DFT results

PBEsol run on cubic TiBaO3, +2% uniaxial strain along [111], other dimensions held (remark: doubtful) finished: hole mass (harmonic mean over directions) = 1.153 m_e
PBE+U run on Ca3Gd4Pt4Sn13 (P4/m) finished: largest spin moment on one atom = 6.940 μB
LDA run on NiAs-type NiS, +3.6% biaxial strain in the (0001) plane finished: volume = 13 Å³/atom; vs experiment: unstrained NiS (P63/mmc): volume = 13.60 Å³/atom (diffraction)
PBE+D4 run on InAlAsSb (Pmm2) finished: formation energy = -0.2 eV/atom
LDA run on rhombohedral SnC3Si (R3m) finished: mean electron effective mass = 0.21 m_e
PET-MAD-S 1.6 (machine-learned potential) run on orthorhombic Al2CuAg (Pmm2) finished: bulk modulus = 99 GPa
PBE run on cubic SnSiO4 (F-43m) finished: mean electron effective mass = 0.46 m_e
LDA run on WC-type VN (P-6m2) finished: mean Fermi velocity = 2.493 10⁵ m/s